DFT results

Within PET-OMAD-S+D3(BJ) (machine-learned potential), defect chalcopyrite CdGa2Se4 is found to have a cell volume per atom of 24 A^3/atom. Measurements on it find a volume of 25.28 Å³/atom (diffraction). NaCl-type GdS was studied in PBEsol (remark: not the ground state), where its cell volume per atom equals 21 A^3/atom. Mn2Sb (P4/nmm, no. 129) was studied in PET-OMat-S (machine-learned potential) (remark: not the ground state), where its cell volume per atom equals 17 A^3/atom. Measurements on Mn2Sb (P4/nmm) find a volume of 18.17 Å³/atom (diffraction). Within PBEsol+D3, CaCdC2O6 (R-3, no. 148) is found to have a cell volume per atom of 12 A^3/atom. B1 ZrN was studied in PBEsol, where its cell volume per atom equals 12 A^3/atom. In experiments on it, the volume is 11.99 Å³/atom (diffraction). Within PBE+D3(BJ), ReMo3S5Se3 (Pm, no. 6) is found to have a cell volume per atom of 18 A^3/atom. Within PET-OMat-S (machine-learned potential), SnGe (P63mc, no. 186) is found to have a cell volume per atom of 30 A^3/atom. Within PET-OMAD-S (machine-learned potential), Sc3Y2InAl3N9 (P31m) is found to have a cell volume per atom of 11 A^3/atom. Within SevenNet-0+D3(BJ) (machine-learned potential), ZnCdP2O6 (R3, no. 146) is found to have a cell volume per atom of 15 A^3/atom. Within PBEsol, Cu2SiO4 (I41/amd) is found to have a cell volume per atom of 11 A^3/atom. Within PBEsol, wurtzite AlAs (P63mc, no. 186) is found to have a cell volume per atom of 23 A^3/atom. In experiments on AlAs (F-43m), the volume is 22.67 Å³/atom (diffraction). chalcopyrite AgGaS2 was studied in PET-OMat-S+D3(BJ) (machine-learned potential), where its cell volume per atom equals 21 A^3/atom. As measured, it has a volume of 21.30 Å³/atom (diffraction). TiWCN (P3m1, no. 156) was studied in PET-MAD-S 1.6 (machine-learned potential), where its cell volume per atom equals 10 A^3/atom. Hf2ZrSe3Te3 (Cm, no. 8) was studied in PBE+D3(BJ), where its cell volume per atom equals 27 A^3/atom. Within PBE+U, ZrHfTi2O8 (P2, no. 3) is found to have a cell volume per atom of 13 A^3/atom. Within PET-OMat-S (machine-learned potential), TiVSi2 (Immm, no. 71) is found to have a cell volume per atom of 14 A^3/atom. Hf2TiSnO8 (Cm, no. 8) was studied in PBEsol, where its cell volume per atom equals 13 A^3/atom. Within LDA, trigonal Te (P3221) is found to have a cell volume per atom of 31 A^3/atom. As measured, it has a volume of 34.00 Å³/atom (diffraction). Within PBE+D3(BJ), CaGeN2 (I-42d) is found to have a cell volume per atom of 13 A^3/atom. dhcp Al (P63/mmc) was studied in PET-OMAD-S (machine-learned potential), where its cell volume per atom equals 16 A^3/atom. As measured, Al (Fm-3m) has a volume of 16.60 Å³/atom (diffraction). BaPtSi3 (I4mm) was studied in SevenNet-l3i5 (machine-learned potential), where its cell volume per atom equals 20 A^3/atom. Within SevenNet-l3i5+D3(BJ) (machine-learned potential), B1 KF is found to have a cell volume per atom of 19 A^3/atom. When it is measured, the volume is 19.11 Å³/atom (diffraction). Within r2SCAN+D4, In2AlGaP4 (Cm) is found to have a cell volume per atom of 23 A^3/atom. Ge (P43212) was studied in r2SCAN, where its cell volume per atom equals 21 A^3/atom. When Ge (P43212) is measured, the volume is 20.45 Å³/atom (diffraction).